A (010)-oriented surface of PtSbSe [Pmn21] (5.2-Å-thick slab) was studied in r2SCAN+SOC (remark: doubtful), where its density of states within about 0.2 eV of the Fermi energy equals 0.500 states/eV per atom.

Within r2SCAN+rVV10, a neutral oxygen monovacancy (site 1 of 8) in CaLa3Fe4O12 [Pm] (40-site supercell) is found to have a density of states within about 0.4 eV of the Fermi energy of 0.241 states/eV per atom, a DOS spin polarization near EF of -21.23 %, a net magnetic moment of the simulation cell (spin only) of 37.31 μB and a maximum spin magnetic moment on a single atom of 3.949 μB.

Within HSE06, a (010)-oriented surface of Ag2GeS2Te [Imm2] (5.9-Å-thick slab) is found to have a calculated minimum direct energy gap of 1.240 eV.

Within PBEsol, the (11-20) surface of CrWCN [P3m1] (5.6 Å film) is found to have a surface formation energy of 3.33 J m⁻².

Within r2SCAN, Fe2Rh6B [Fm-3m] is found to have a B0 of 237 GPa.

Within r2SCAN, substitutional germanium on the arsenic site in BaMn2PAs [I4mm] (1 in every 5 substituted) is found to have an a of 3.862 Å, a c of 13.44 Å, a ⟨dNN⟩ (dopant site, 4-fold coordination) of 2.430 Å and an atomic volume change ΔΩ/Ω0 of 1.204 %.

A neutral Sb vacancy in La5Ir2Sb [Fmmm] (32-atom cell, from the pure elements) was studied in r2SCAN+D3(BJ)-ATM, where its ΔEf equals 3.86 eV.

Within r2SCAN+rVV10, neutral helium at an interstitial site in KH4MnO2Cl3 [P-1] (44-site supercell) is found to have a calculated largest gap near EF of 3.565 eV and a calculated gap between the highest occupied and lowest unoccupied levels of 3.565 eV.

Within HISS+SOC, a (010)-oriented surface of YTaN2O [Pmc21] (6.1-Å-thick slab) is found to have a calculated minimum direct energy gap of 3.424 eV. As measured, bulk YTaN2O (alloy, Pnma) has a band gap of 2.1 eV (diffuse reflectance).

Within optPBE-vdW, neutral oxygen at an interstitial site in RuNi3Si4 [R3] (32-atom cell, chemical potentials of the pure elements) (remark: doubtful: it includes the strain energy of another functional's geometry) is found to have a ΔEf of -0.45 eV.

Within WC, NbWMo2Si2Ge6 [Imm2] (remark: doubtful: it includes the strain energy of another functional's geometry) is found to have a ΔE_mix vs. Amm2 WMoSiGe3 and Amm2 NbMoSiGe3 of -1.392 meV/atom.

The (001) surface of CaBi2O4 [C2/m] (18.3 Å film) was studied in r2SCAN+rVV10, where its surface formation energy equals 0.39 J m⁻².

Within MS-PBEl, Hf6Ti6AlIn3 [Fmm2] (remark: doubtful: it includes the strain energy of another functional's geometry) is found to have a ΔE_mix vs. Pmm2 Hf3Ti3Al2 and Pmm2 Hf3Ti3In2 of 2.810 meV/atom.

A neutral titanium monovacancy in BaAl2Ti2O8 [P-3] (26-site supercell) was studied in HSE06 (remark: doubtful), where its calculated largest gap near EF equals 2.435 eV.

Within MVS, a (11-20)-oriented surface of YAuSi [P63mc] (8.5-Å-thick slab) is found to have a work function of 3.86 eV.

A (10-10)-oriented surface of Hf3AuCu2Zn3 [P-62m] (6.0-Å-thick slab) was studied in r2SCAN, where its work function equals 3.92 eV.

Within OFR2, Ge substituting for Si (site 7 of 8) in RuCoNi6Si8 [Pm] (1 in 16) (remark: doubtful: it includes the strain energy of another functional's geometry) is found to have an energy of substitution of 0.51 eV.

A neutral Zr-on-Al antisite in Zr3IrRhNiAl3 [P3] (27-atom cell) was studied in r2SCAN, where its density of states within about 0.4 eV of the Fermi energy equals 0.536 states/eV per atom.

A (100) film of Pb2SnS3 (about 8 Å thick ({110} on the underlying cubic axes), with Zn for the outermost Pb) was studied in r2SCAN+rVV10, where its VBM depth below vacuum equals 5.08 eV.

A neutral germanium monovacancy in Sr3NiAl3Ge2 [P31m] (27-atom cell, chemical potentials of the pure elements) was studied in mBEEF (remark: doubtful: it includes the strain energy of another functional's geometry), where its ΔEf equals 0.49 eV.

Within r2SCAN, a (10-10)-oriented surface of Y3CuAl3Si2 [P-62m] (17.8-Å-thick slab) is found to have a density of states within about 0.2 eV of the Fermi energy of 0.401 states/eV per atom.

Within HSE06, TiPt9Pd2 [P4/mmm] is found to have a density of states within about 0.4 eV of the Fermi energy of 0.801 states/eV per atom.

The (10-10) surface of MgIr2 [P63/mmc] (13.4 Å film) was studied in HSE06, where its work function equals 4.17 eV.

Substitutional nickel on the rhodium site in RhSi2 [C2/m] (1 in every 12 substituted) was studied in r2SCAN (remark: doubtful), where its density of states within about 0.4 eV of the Fermi energy equals 0.226 states/eV per atom.